Ti<sub>3</sub>LiAl<sub>2</sub> in Cmmm, orthorhombic by DFT (r2SCAN) => V/N 16 Å^3/atom
palmierite-type Ba<sub>3</sub>Nb<sub>2</sub>O<sub>8</sub> by DFT (r2SCAN) => V/N 17 Å^3/atom; vs experiment: volume = 17.29 Å³/atom (diffraction)
Cr<sub>6</sub>AlGe in Pm-3, cubic, lattice parameters set to Mo<sub>6</sub>AlGe values by DFT-PBEsol => softest optical mode frequency at q = 0 (negative if unstable) -106.9 cm^-1
BaTiF6 in R-3m by DFT-PBEsol (remark: without LO-TO splitting) => highest phonon wavenumber at q = 0 (without LO–TO splitting) 606 cm^-1
bismuth oxyselenide (Bi<sub>2</sub>O<sub>2</sub>Se) in I4/mmm, tetragonal, shear strain of +3.6% between the [100] and [001] directions by optB88-vdW => theoretical minimum vertical band gap 1.222 eV
Nb<sub>5</sub>Sn in Cmmm, orthorhombic by r²SCAN+D3(BJ) => V/N 18 Å^3/atom
RhCuAl<sub>3</sub> in I4mm, tetragonal, lattice parameters set to AgCuAl<sub>3</sub> values by optB88-vdW => density of states within about 0.2 eV of the Fermi energy 0.396 states/eV per atom
Al in Cmcm by DFT (r2SCAN) => density of states within about 0.2 eV of the Fermi energy 0.369 states/eV per atom, mean magnitude of the group velocity on the Fermi surface 13.28 10⁵ m/s
Pb<sub>4</sub>GeS<sub>3</sub>Se<sub>2</sub> in I4mm, tetragonal by vdW-DF3-opt1 => V/N 26 Å^3/atom
ScCu<sub>2</sub> in P6/mmm, hexagonal by DFT (LDA) => density of states within about 0.2 eV of the Fermi energy 0.694 states/eV per atom, mean magnitude of the group velocity on the Fermi surface 4.370 10⁵ m/s
CsAsSTe in R3m, rhombohedral by GAM (remark: without LO-TO splitting) => highest phonon wavenumber at q = 0 (without LO–TO splitting) 206 cm^-1
Ca3MgPAsI2 in Pm by PET-MAD-S 1.6+D3(BJ) (machine-learned potential) => polycrystalline shear wave velocity 2.381 km/s, Debye temperature from elastic wave velocities 256.9 K
Hg<sub>4</sub>SeTe<sub>3</sub> in P3m1, trigonal by WC => VRH shear modulus G 12.99 GPa, Hill-averaged Young's modulus 35.79 GPa, C<sub>33</sub> 73.99 GPa, C<sub>44</sub> 10.27 GPa, polycrystalline shear wave velocity 1.288 km/s, Debye temperature from elastic wave velocities 134.2 K
Cu2ZnCl4 in I-42m by DFT-PBEsol => static dielectric constant ε<sub>0</sub> 6
TaMoRuPt in Ama2, orthorhombic by HSEsol+SOC => V/N 15 Å^3/atom
HgMg4Se2Te3 in R3m by HISS => theoretical minimum vertical band gap 1.900 eV, direction-averaged hole mass m<sub>h</sub> (harmonic mean) 0.300 mₑ
Be<sub>2</sub>ZnHgSe<sub>4</sub> in I-4, tetragonal by PET-OMat-S (machine-learned potential) => C<sub>44</sub> 40.15 GPa, ν<sub>VRH</sub> 0.278, longitudinal wave speed c<sub>L</sub> in a polycrystal 4.191 km/s, polycrystalline shear wave velocity 2.324 km/s, Debye temperature from elastic wave velocities 276.8 K
Au<sub>8</sub>Sn in I4/mmm, tetragonal by DFT-PBEsol => V/N 18 Å^3/atom
cadmium diarsenide (CdAs<sub>2</sub>) in I4<sub>1</sub>22, tetragonal, +0.8% uniaxial deformation along [001] by DFT (LDA) (remark: without LO-TO splitting) => highest phonon wavenumber at q = 0 (without LO–TO splitting) 257 cm^-1
HfTi<sub>2</sub>Ag<sub>2</sub>NiAl<sub>3</sub> in Amm2, orthorhombic by DFT (r2SCAN) => V/N 16 Å^3/atom
LiNCO in Cmcm by DFT (r2SCAN) => softest optical mode frequency at q = 0 (negative if unstable) 31.35 cm^-1, direction-averaged optical dielectric constant 2.676, n<sub>∞</sub> (orientational average) 1.636
Zn<sub>2</sub>Sb in P6<sub>3</sub>/mmc, hexagonal by LDA (VWN) => theoretical bandgap 0.0 eV
SrLaAu<sub>2</sub>Sn<sub>2</sub> in C2/m, monoclinic by WC => density of states within about 0.4 eV of the Fermi energy 0.475 states/eV per atom
V<sub>3</sub>GaN in Cmcm, orthorhombic by vdW-DF-cx (remark: doubtful: it includes the strain energy of another functional's geometry) => formation enthalpy -0.9 eV/atom